| formula | space group | experiment | theory | volume [Å³ per atom] |
|---|---|---|---|---|
| Cr₂O₃ | R32 | Cr2O3 (R-3c): volume = 9.66 Å³/atom (diffraction) | r2SCAN+U | 9.7 |
| Zr₅Al₃ | I4/mcm | - | r2SCAN meta-GGA | 20.7 |